First-principles data

We ran DFT-PBEsol on tetragonal W2RuAl5 [P4/mmm, No. 123] and found that its volume is 14.7 Å3/atom.
We ran PBEsol+U on cubic PbSrHfTiO6 [F-43m, No. 216] and found that its volume is 13.0 Å3/atom.
When monoclinic ordered Hf0.5Ti0.5N [Cm, No. 8] is calculated with DFT-r2SCAN, the volume is 10.6 Å3/atom.
When InGaN2 [P3m1] (+1% uniaxial strain along [0001]) is calculated with DFT-PBEsol, the volume is 13.4 Å3/atom.
When monoclinic LiBi2NbO6 [Pm, No. 6] (+3% biaxial strain in the (010) plane) is calculated with DFT-PBEsol, the volume is 16.6 Å3/atom.
When orthorhombic SrPbRu2O6 [Amm2, No. 38] is calculated with DFT-PBEsol, the volume is 12.0 Å3/atom.
When hexagonal HfAuGe [P-62m, No. 189] (at 2 GPa) is calculated with MACE-MPA-0 (machine-learned potential), the volume is 17.9 Å3/atom.
Measurements on BaTiO3 (Pm-3m) find a volume of 13.14 Å³/atom (298 K, diffraction). When cubic barium titanium oxide is calculated with DFT-PBE, the volume is 13.1 Å3/atom.